As measured, PdS (P42/m) has a volume of 17.07 Å³/atom (diffraction). At the r2SCAN meta-GGA level, hexagonal PdS [No. 194] shows a mean atomic volume of 16.2 Å^3/atom.
At the r2SCAN meta-GGA level, triclinic La9Sc7O24 [No. 2] shows a mean atomic volume of 13.8 Å^3/atom.
At the r²SCANh level, tetragonal Be2GeS4 [No. 121] shows a mean atomic volume of 17.5 Å^3/atom.
At the r²SCAN+rVV10 level, triclinic BeSi3B21As3 [No. 1] shows a mean atomic volume of 10.0 Å^3/atom.
At the r2SCAN meta-GGA level, cubic Cu6TiWTe8 [No. 216] shows a mean atomic volume of 26.1 Å^3/atom.
At the r²SCAN+U level, trigonal TiW3O8 [No. 156] shows a mean atomic volume of 10.9 Å^3/atom.
At the HSE06 hybrid DFT level, rhombohedral ZnSb2Te [No. 160] shows a mean atomic volume of 32.7 Å^3/atom.
At the r2SCAN meta-GGA level, Co2Pt3 [I4/mmm] shows a mean atomic volume of 13.8 Å^3/atom.
At the r2SCAN meta-GGA level, Ta8WRe3Au12 [P4mm] shows a mean atomic volume of 17.2 Å^3/atom.
According to HSE06 hybrid DFT, cristobalite-type PON [No. 24] has a mean atomic volume of 12.7 Å^3/atom.
According to r²SCAN+rVV10, rhombohedral TlGaO2 [No. 155] has a mean atomic volume of 15.3 Å^3/atom.
At the r2SCAN meta-GGA level, hexagonal Hf4SiB7 [No. 187] shows a mean atomic volume of 10.6 Å^3/atom.
When VPt3 (Pm-3m) is measured, the volume is 14.49 Å³/atom (diffraction). According to r2SCAN meta-GGA, hexagonal VPt3 [No. 194] has a mean atomic volume of 14.8 Å^3/atom.
According to r2SCAN meta-GGA, hexagonal Mg2RhAs [No. 194] has a mean atomic volume of 17.3 Å^3/atom.
According to r²SCAN+rVV10, orthorhombic In4AsP3 [No. 38] has a mean atomic volume of 26.1 Å^3/atom.
According to r²SCAN+rVV10, cubic K4Sr12Sn7Bi12 [No. 218] has a mean atomic volume of 38.7 Å^3/atom.
According to r2SCAN meta-GGA, tetragonal Os2Al3 [No. 139] has a mean atomic volume of 13.7 Å^3/atom.
According to r2SCAN meta-GGA, trigonal ScCu3Al2 [No. 164] has a mean atomic volume of 14.4 Å^3/atom.
At the r2SCAN meta-GGA level, V3BeN [Cmcm] shows a mean atomic volume of 10.4 Å^3/atom.
According to r²SCAN+rVV10, monoclinic AgHg2GaTe4 [No. 7] has a mean atomic volume of 32.3 Å^3/atom.
At the r2SCAN meta-GGA level, trigonal MgZr2N3 [No. 164] shows a mean atomic volume of 11.6 Å^3/atom.
In the lab, Mg2FeH6 (Fm-3m) shows a volume of 7.38 Å³/atom (diffraction). According to r2SCAN meta-GGA, cubic Mg2FeH6 [No. 225] has a mean atomic volume of 7.1 Å^3/atom.
At the r2SCAN meta-GGA level, CaGa3N3 [R3m] shows a mean atomic volume of 12.7 Å^3/atom.
In experiments on CuCoO2 (R-3m), the volume is 10.05 Å³/atom (diffraction). According to r²SCAN+U, 2H delafossite CuCoO2 has a mean atomic volume of 9.8 Å^3/atom.